Calculated properties

Calculations on Ti₄Ru₃Cu (Pmmm) with r²SCAN+SOC yield an electronic DOS in a window of about ±0.4 eV centered on the Fermi energy of 0.581 states/eV per atom.

Calculations on K₂NaNbSe₄(100) (I-42m) (12.0-Å-thick slab) with r2SCAN yield a CBM depth below vacuum of 3.93 eV.

With SG4, we obtain for the (11-20) surface of HgBiAs (R3m) (6.0 Å film) an ionization potential of 4.29 eV.

With SCAN, we obtain for Ba₂InSnAs (P2₁/m) (remark: doubtful: it includes the strain energy of another functional's geometry) an E_form of -0.90 eV/atom.

With HSE06, we obtain for ScAlO₃(010) (P2₁/m) (6.5-Å-thick slab) a calculated lowest direct bandgap of 5.117 eV.

Calculations on Cu₂SnS₃(100) (Cmc2₁) (5.7-Å-thick slab) with HSE06 yield an ionization potential of 6.12 eV. In experiments on Cu2SnS3 (Cc), the ionisation energy is 5.18 eV (powder, photoemission yield spectroscopy).

Calculations on Ga substituting for Si (site 2 of 2) in LaThPt4Si4 (C2/m) (1 in 12) with r2SCAN yield an a of 5.961 angstrom, a cell parameter along the b axis of 9.875 angstrom, a unit cell dimension c of 6.234 angstrom, a mean dopant–neighbour distance over the 5 closest atoms of 2.649 angstrom and a volume change per atom of 1.175 %.

Calculations on Ta₂Co₆B(111) (Fm-3m) (12.7-Å-thick slab) with PBEsol yield an electronic DOS in a window of about ±0.2 eV centered on the Fermi energy of 0.627 states/eV per atom, a spin polarisation of the electronic states near the Fermi level of -46.53 % and a maximum local spin moment of 0.328 Bohr magnetons.